DFT results

Crystal, Symmetry, Case, Functional, Result, measured
Tb10Mn6In3Al, R3, -, DFT-PBE, E_form 0.01 eV/atom, -
lonsdaleite germanium, -, -3% biaxial strain parallel to (0001), Tersoff (force field), cell volume per atom 21.6 Å³ per atom, unstrained Ge (Fd-3m): volume = 22.63 Å³/atom (diffraction)
CrTiMoN3, P3m1, -, PET-OMat-S (machine-learned potential), E_form -0.80 eV/atom, -
NiAl6, R-3m, -1.2% biaxial strain parallel to (0001), EAM (force field), E_strained − E_unstrained 2.016 meV atom⁻¹; mean in-plane stress σ∥ (positive = tensile) -1.853 GPa, -